Fe8NbHf3 [P3m1, trigonal], -0.8% uniaxial deformation along [0001] / GGA-PBE / cell parameter a: 4.916 angstrom / c: 7.919 angstrom / mass density: 10.77 g/cm3 / average nearest-neighbour interatomic distance: 2.567 angstrom / minimum distance from Hf to its nearest neighbors: 2.806 angstrom / longest Hf bond length in the first coordination shell: 3.012 angstrom
TiBi2ZnO6 [P4mm, tetragonal] / GGA-PBE / cell parameter a: 5.301 angstrom / c: 4.986 angstrom / mass density: 7.435 g/cm3 / average nearest-neighbour interatomic distance: 1.978 angstrom / shortest interatomic distance involving Bi: 2.317 angstrom
Mo4Se4TeS3 [Cm], +2% uniaxial strain along [100] / PBE+D3(BJ) / cell parameter a: 26.62 angstrom / cell length b: 3.253 angstrom / c: 5.618 angstrom / mass density: 6.468 g/cm3 / average nearest-neighbour interatomic distance: 2.489 angstrom / minimum distance from Se to its nearest neighbors: 2.519 angstrom
Co2BaAs2 [I4/mmm, tetragonal], (001)-plane biaxial strain: +1.5% / GGA-PBEsol / cell parameter a: 3.878 angstrom / c: 12.52 angstrom / mass density: 7.145 g/cm3 / average nearest-neighbour interatomic distance: 2.505 angstrom / minimum distance from Co to its nearest neighbors: 2.298 angstrom / longest Co bond length in the first coordination shell: 2.298 angstrom [measured: unstrained Co2BaAs2 (ThCr2Si2-type body-centred tetragonal, I4/mmm): a = 3.957, c = 12.67 Å (diffraction)]
MgPbLi2P2O8 [P-3, trigonal], -1.6% uniaxial deformation along [11-20] / GGA-PBE / cell parameter a: 5.058 angstrom / c: 7.094 angstrom / mass density: 4.650 g/cm3 / average nearest-neighbour interatomic distance: 1.741 angstrom / minimum distance from Mg to its nearest neighbors: 2.099 angstrom / longest Mg bond length in the first coordination shell: 2.134 angstrom
ordered Mg0.4Cd0.6O [I-4m2, tetragonal], 12 GPa / GGA-PBE / cell parameter a: 3.324 angstrom / c: 24.55 angstrom / mass density: 5.705 g/cm3 / average nearest-neighbour interatomic distance: 2.027 angstrom
trigonal tellurium / PBE+D3(BJ) / cell parameter a: 4.305 angstrom / c: 5.961 angstrom / mass density: 6.643 g/cm3 / average nearest-neighbour interatomic distance: 2.931 angstrom / minimum distance from Te to its nearest neighbors: 2.931 angstrom / longest Te bond length in the first coordination shell: 2.931 angstrom [measured: a = 4.46, c = 5.93 Å (A8), density = 6.25 g/cm³ (hexagonal-rhombohedral)]
wurtzite AlN [P63mc] / GGA-PBEsol / cell parameter a: 3.114 angstrom / c: 4.984 angstrom / mass density: 3.253 g/cm3 / average nearest-neighbour interatomic distance: 1.891 angstrom / minimum distance from Al to its nearest neighbors: 1.891 angstrom / longest Al bond length in the first coordination shell: 1.904 angstrom [measured: a = 3.112 Å (wurtzite, 300 K), density = 3.255 g/cm³ (ceramic, 98-99.8% purity)]